Ti4PdBi (C2/m)
functional: DFT-r2SCAN
volume: 17.7 Å³/atom

As1 Pd1 V6 (Pm-3, No. 200)
functional: DFT-r2SCAN
volume: 13.5 Å³/atom

Ca3Si2N2 (P21/m)
functional: DFT-r2SCAN
volume: 18.5 Å³/atom

Cu4 Ge1 P10 (R3m, No. 160)
functional: DFT-r2SCAN
volume: 18.0 Å³/atom

C7H3N3O4 (Pbcn)
functional: r2SCAN+rVV10
volume: 10.4 Å³/atom

Ag3RuCl2F6 (C2/m)
functional: DFT-r2SCAN
volume: 17.2 Å³/atom

NdCoGe2 (Cmcm)
functional: DFT-r2SCAN
volume: 18.5 Å³/atom

Au1 Pt1 Sr5 (P21/m, No. 11)
functional: DFT-r2SCAN
volume: 39.0 Å³/atom

O14 P4 Pb1 V2 (P-1, No. 2)
functional: r2SCAN+U
volume: 12.4 Å³/atom
experiment: volume 12.33 Å³/atom (diffraction)

inverse perovskite Ba3SiO
functional: r2SCAN+rVV10
volume: 30.4 Å³/atom

Fe2 Pt3 V3 (Immm, No. 71)
functional: DFT-r2SCAN
volume: 13.9 Å³/atom

Ra2Cu2AmNbO8 (P4/mmm)
functional: r2SCAN+U
volume: 13.9 Å³/atom